Simulation summary

Cd2Zn4S2TeSe3 in C2
functional: LDA
remark: doubtful: it includes the strain energy of another functional's geometry
enthalpy of formation: -0.60 eV per atom

ScPd2Ag in P4/mmm
functional: TM
enthalpy of formation: -0.65 eV per atom

TiPd in P4/mmm
functional: r2SCAN
enthalpy of formation: -0.49 eV per atom

AgTlS in P4/nmm
functional: MACE-MPA-0 (machine-learned potential)
remark: doubtful: it includes the strain energy of another functional's geometry
enthalpy of formation: -0.20 eV per atom
measured: AgTlS (Pnma): formation enthalpy -72.91 kJ/mol (298 K, EMF)

SrMgNBr in R-3m
functional: PET-MAD-S 1.6+D3(BJ) (machine-learned potential)
enthalpy of formation: -1.42 eV per atom

ScPt3Al2 in P4/mmm
functional: rSCAN
remark: doubtful: it includes the strain energy of another functional's geometry
enthalpy of formation: -1.11 eV per atom

La2NdYPd4 in Cm
functional: PBEsol
enthalpy of formation: -0.78 eV per atom

W2VC2Si in Amm2
functional: MACE-MPA-0 (machine-learned potential)
enthalpy of formation: -0.01 eV per atom

NaAcPb2Se4 in I4/mmm
functional: PBEsol
enthalpy of formation: -1.13 eV per atom

ordered Ga0.2Al0.8Sb in I-4m2
functional: LDA
enthalpy of formation: -0.13 eV per atom

NbTiMo4 in Cmmm
functional: HSE06
enthalpy of formation: -0.15 eV per atom

As4Te3 in R-3m
functional: PET-OMAD-S (machine-learned potential)
enthalpy of formation: 0.01 eV per atom

ordered Hf1.5Zr0.5Pd in P4mm
functional: PET-OMat-S (machine-learned potential)
enthalpy of formation: -0.52 eV per atom

HfNb2Rh6Zn3 in Immm
functional: r2SCAN
enthalpy of formation: -0.67 eV per atom

HfPtZn4 in P6/mmm
functional: r2SCAN
enthalpy of formation: -0.41 eV per atom

TiRuAl2 in P-6m2
functional: RPA@r2SCAN
enthalpy of formation: -0.38 eV per atom